formula, space group, case, method, remark, result, expt.
CsBrF6, R-3, -, r2SCAN, -, net spin moment 0.00 μ_B/atom, -
CuLi2O2, Immm, -, r2SCAN+U, -, shear elastic modulus 50 GPa; elastic modulus (E) 129 GPa, -
CrLaTeO6, P-31c, (10-13) surface plane, r2SCAN, may be polar, surface formation energy 1.17 J/m^2, -
InZnAgTe3, Cm, -, HSE06, -, theoretical direct gap Eg^dir 1.02 eV, -
Ba2SrAs2O8, R-3m, -, r2SCAN, -, average volume per atom 15.3 Å³/atom, -
Th2YB6C3, P6/mmm, -, r2SCAN, -, ΔEf -0.63 eV per atom, -
GaBaSi5O2N7, P1, -, r2SCAN, -, average volume per atom 12.4 Å³/atom, -
neodymium orthoferrite (FeNdO3), -, -, r2SCAN+U, -, calculated density 6.90 g cm⁻³; energy relative to the most stable decomposition products -38 meV per atom, "density 6.96 g/cm³ (single crystal, X-ray density, X-ray diffraction)"
PdSr2O3, Immm, (001) surface plane, r2SCAN+rVV10, -, ionization potential (IP) 3.01 eV, -
V2NaO4, C2/c, -, r2SCAN+DMFT on the frontier bands at 600 K, -, "instantaneous m_loc along one axis (DMFT, frontier bands) 1.49 Bohr magnetons", -
Ca3Ge, Pm-3m, -, r2SCAN, -, bulk modulus 33 GPa, -
Ti4GeSb2, I4/mcm, -, r2SCAN, -, ΔEf -0.61 eV per atom, -
Ta4Cr3Os, Pmmm, no spin, r2SCAN, -, calculated density 14.81 g cm⁻³; crystal binding energy relative to isolated atoms 6.41 eV per atom; electronic density of states at the Fermi level N(EF) 0.593 per eV per atom, -
Zn2Pd3Sr, P6/mmm, -, r2SCAN, -, calculated density 8.16 g cm⁻³; energy relative to the most stable decomposition products -35 meV per atom; crystal binding energy relative to isolated atoms 3.52 eV per atom; electronic density of states at the Fermi level N(EF) 0.27 per eV per atom, -
NbS3-I, P-1, -, HSE06, -, theoretical electronic band gap 1.09 eV, band gap 1.0 eV (photoconduction edge)
Ga3Fe2Mn, C2/m, -, r2SCAN, -, net spin moment 0.00 μ_B/atom, -